DFT (r2SCAN) run on rubidium perrhenate (I4₁/a) finished: formation energy = -2.05 eV/atom; vs experimental value: formation enthalpy -1102.9 kJ/mol (298 K)
G0W0 with spin-orbit coupling run on BaIn₄Te₇ (Pmn2₁) finished: calculated band gap = 1.74 eV
DFT (r2SCAN) run on MgSn₂O₃ (Cmcm) finished: volume = 16.5 Å³/atom
DFT (r2SCAN) run on (013̄) Ti₄Ir₃ surface (P1̄) finished: surface energy = 1.97 J/m2
DFT (r2SCAN) run on Sc₅Si₃ (P6₃/mcm) finished: formation energy = -0.81 eV/atom; vs experimental value: formation enthalpy -719.1 kJ/mol (solute-solvent drop calorimetry at 1473 K)
DFT (r2SCAN) run on LiEr4Ge4 (Pnma), (111) surface finished: surface energy = 1.26 J/m2
linear response in r²SCAN run on Sc₂MgSi₂ (P4/mbm) finished: electron-phonon coupling λ = 0.20
DFT (r2SCAN) run on Hf₂Ta₂C₃ (C2/m) (remark: with spin-orbit coupling) finished: energy above competing phases = 43 meV/atom